* GGG (Gd3Ga5O12) (space group Ia-3d, #230): r2SCAN+D3 E_form -2.81 eV/atom
* Au2LaGe2 (space group I4/mmm, #139): LAK E_form -0.53 eV/atom
* Li2WO6Te (space group P21/c, #14): GGA-PBEsol E_form -1.92 eV/atom
* CdSb-type zinc monoantimonide: r2SCAN, corrected for spin-orbit coupling E_form -0.07 eV/atom; vs lab value: formation enthalpy -15.8 kJ/mol, or -0.08188 eV/atom (298 K, drop solution calorimetry in liquid tin)